DFT results

According to r²SCAN, Hf₆NiGa₂ (P6̄2m) (under uniaxial strain of -0.5% in the [0001] direction) has a density of states within about 0.2 eV of the Fermi energy of 0.918 states/eV per atom and a uniaxial normal stress (compression negative) of -0.895 GPa.
Experiment gives unstrained CoPt3 (Pm-3m) an ordered moment of 1.64 μB (for Co, polarized neutron diffraction). At the AM05 level, CoPt3 (Pm-3m) (+2% biaxial strain in the (110) plane) shows a density of states within about 0.2 eV of the Fermi energy of 1.427 states/eV per atom, an average electron speed at the Fermi level of 3.165 10⁵ m/s, a DOS spin polarization near E_F of -42.44 %, a largest single-site spin moment (m_max) of 1.947 μ_B, a strain energy of 15.86 meV per atom and a ⟨σ_∥⟩ (tension positive) of 8.944 GPa.
At the WC level, CaPt₂GaPb (P4/nmm) shows a density of states within about 0.2 eV of the Fermi energy of 0.484 states/eV per atom.
At the r²SCAN level, CrTiNbN3 (P3m1) shows a density of states within about 0.2 eV of the Fermi energy of 0.343 states/eV per atom, a DOS spin polarization near E_F of -13.21 % and a largest single-site spin moment (m_max) of 2.583 μ_B.